Crystal  Space group  Case  Theory  Volume [Å³/atom]  experiment
W2ZnO4  Fd-3m  -  HSE06  11.0  -
Hf4N2AsSb  P-6m2  -  HSE06  16.0  -
Hf2ZrCN2  P3m1  under uniaxial strain of +1.5% in the [11-20] direction  HSE06  12.1  -
BeZnSTe  R3m  -  r²SCAN  21.4  -
LaIrSi3  I4mm  -  optB86b-vdW+U  18.1  volume 18.04 Å³/atom (diffraction)
V3Mo5  P4/mmm  under 4 GPa pressure  PET-OMat-S (machine-learned potential)  14.6  -
Zr4InSnN2  P-6m2  -  rVV10  17.8  -
In5PSb4  R3m  -  r²SCAN  33.3  -